{"compound": "MgSnSbAs", "space_group": "Cc", "method": "HSE", "mean bond length at the Sb site for 4-fold coordination [Å]": 2.814}
{"compound": "Nb3Ru", "space_group": "Cmcm", "method": "GGA-PBEsol", "calculated E_gap [eV]": 0.0}
{"compound": "palladium diselenide (PdSe2)", "space_group": "Pa-3, no. 205", "method": "WC", "calculated E_gap [eV]": 0.0, "lab value": "PdSe2 (layered pentagonal, Pbca): band gap 0.5 eV (optical transmission and reflection)"}
{"compound": "TaTiNbMo3", "space_group": "P2/c", "system": "2 + 2 superlattice", "method": "r²SCAN", "cell volume per atom [Å³ per atom]": 16}
{"compound": "BaSrGaNbO6", "space_group": "F-43m", "system": "1 + 1 superlattice", "method": "r²SCAN", "cell volume per atom [Å³ per atom]": 13}
{"compound": "diindium monoxide (In2O)", "system": "two-dimensional structure, bilayer, 180° twist, In above subsurface In", "method": "r2SCAN+D4", "calculated E_gap [eV]": 0.0}
{"compound": "ordered KBr0.5Cl0.5", "space_group": "P4/mmm, no. 123", "system": "periodic 1/1 multilayer", "method": "r²SCAN", "static dielectric constant ε_0": 5}
{"compound": "CdSbP", "space_group": "R3m, no. 160", "method": "GGA-PBEsol", "formation energy from the elements [eV atom⁻¹]": 0.1}
{"compound": "tantalum monoarsenide (TaAs)", "space_group": "Pnma, no. 62", "method": "GGA-PBEsol", "average DOS within approximately ±0.4 eV of the Fermi level [states/eV per atom]": 0.382}
{"compound": "Cu2Ag", "space_group": "Cmcm, no. 63", "method": "HSE", "average DOS within approximately ±0.4 eV of the Fermi level [states/eV per atom]": 0.237}
{"compound": "PtPdFe3", "space_group": "I4mm", "method": "MACE-MPA-0 (machine-learned potential)", "cell volume per atom [Å³ per atom]": 14}
{"compound": "Ni3Fe2Ca", "space_group": "P6/mmm, no. 191", "method": "GGA-PBEsol", "cell volume per atom [Å³ per atom]": 14}
{"compound": "CdBa2", "space_group": "I4/mmm, no. 139", "method": "TASK", "average DOS within approximately ±0.4 eV of the Fermi level [states/eV per atom]": 0.853}
{"compound": "tantalum(IV) selenide (TaSe2)", "space_group": "R-3m, no. 166", "method": "HSE06+D3(BJ)", "formation energy from the elements [eV atom⁻¹]": -0.9}
{"compound": "Ag2AuPt", "space_group": "R-3m, no. 166", "system": "periodic 4/4 multilayer", "method": "GGA-PBEsol", "calculated E_gap [eV]": 0.0}
{"compound": "PtPdMo", "space_group": "Cmmm, no. 65", "system": "periodic 1/1 multilayer", "method": "HSE", "average DOS within approximately ±0.4 eV of the Fermi level [states/eV per atom]": 0.563, "G_H [GPa]": 113.8, "isotropic Young's modulus in the Voigt–Reuss–Hill (VRH) scheme [GPa]": 296.4, "ν (Hill average)": 0.302, "v_L (polycrystal) [km s⁻¹]": 5.213, "shear sound speed (polycrystalline) [km s⁻¹]": 2.774}
{"compound": "ordered Ag2SiTe0.5S0.5Se2", "space_group": "Cm, no. 8", "system": "periodic 1/1 multilayer", "method": "SevenNet-0+D3(BJ) (machine-learned potential)", "G_H [GPa]": 8.87, "isotropic Young's modulus in the Voigt–Reuss–Hill (VRH) scheme [GPa]": 24.76, "highest Γ-point phonon frequency of the simulation cell [1/cm]": 432.3, "ν (Hill average)": 0.396, "v_L (polycrystal) [km s⁻¹]": 3.015, "shear sound speed (polycrystalline) [km s⁻¹]": 1.253}
{"compound": "AgCuC4N6", "space_group": "C2/m, no. 12", "system": "periodic 1/1 multilayer", "method": "EV93", "average high-frequency dielectric constant": 3.520, "direction-averaged n(0)": 1.876}
{"compound": "Cu2V5Ta5", "space_group": "Pmmm, no. 47", "system": "periodic 1/1 multilayer", "method": "vdW-DF2", "remark": "doubtful: it includes the strain energy of another functional's geometry", "formation energy from the elements [eV atom⁻¹]": 0.2}
{"compound": "ordered NiZr0.5Ti0.5", "space_group": "Pm, no. 6", "system": "periodic 3/3 multilayer", "method": "EAM (force field)", "remark": "doubtful: it relaxed to a cell whose proportions differ from the given one's by over 8%", "cell volume per atom [Å³ per atom]": 15}
{"compound": "Hg5ZnSe2Te4", "space_group": "P3m1", "method": "SevenNet-0 (machine-learned potential)", "formation energy from the elements [eV atom⁻¹]": -0.2}
{"compound": "rock-salt InAs", "space_group": "Fm-3m", "method": "DFT-LDA", "incompressibility [GPa]": 75, "lab value": "bulk modulus 40.6 GPa (6-coordinate, high-pressure phase)"}
{"compound": "CoTaTi", "space_group": "Fmmm, no. 69", "method": "EAM (force field)", "incompressibility [GPa]": 148}
{"compound": "Pb2Sb2O4ICl", "space_group": "Amm2", "method": "HSE", "m_h* (harmonic average over directions) [m_0]": 1.860}
{"compound": "Bi2Pb2S5", "system": "two-dimensional structure, bilayer, 180° twist, S above subsurface S", "method": "HSE", "remark": "doubtful: the run may have ended in a false, metastable or unconverged electronic or spin state", "IP [eV]": 6.5}
{"compound": "Cu2BaO2", "space_group": "I4_1/amd, no. 141", "method": "HSE", "cell volume per atom [Å³ per atom]": 17, "lab value": "volume 16.48 Å³/atom (diffraction)"}
{"compound": "InCdSr4Si2", "space_group": "Pmm2, no. 25", "system": "periodic 2/2 multilayer", "method": "PET-OMAD-S (machine-learned potential)", "cell volume per atom [Å³ per atom]": 31}
{"compound": "Ta2Ti2C3", "space_group": "C2/m, no. 12", "method": "PET-OMAD-S (machine-learned potential)", "incompressibility [GPa]": 221}
{"compound": "MnNiN", "space_group": "P2/m", "system": "1 + 1 superlattice", "method": "GGA-PBEsol", "average DOS within approximately ±0.4 eV of the Fermi level [states/eV per atom]": 0.667, "spin polarisation near the Fermi level [%]": -9.54, "largest on-site spin moment [μ_B]": 1.456}
{"compound": "SnZr3", "space_group": "P6_3/mmc, no. 194", "method": "r²SCAN", "cell volume per atom [Å³ per atom]": 22, "lab value": "SnZr3 (Pm-3n): volume 22.31 Å³/atom (diffraction)"}
{"compound": "Al2Ni3Ta", "space_group": "P4/mmm, no. 123", "method": "PET-OMat-S (machine-learned potential)", "cell volume per atom [Å³ per atom]": 13}
{"compound": "SrCaMgH6", "space_group": "P3m1", "system": "1 + 1 superlattice", "method": "rSCAN", "m_h* (harmonic average over directions) [m_0]": 0.489}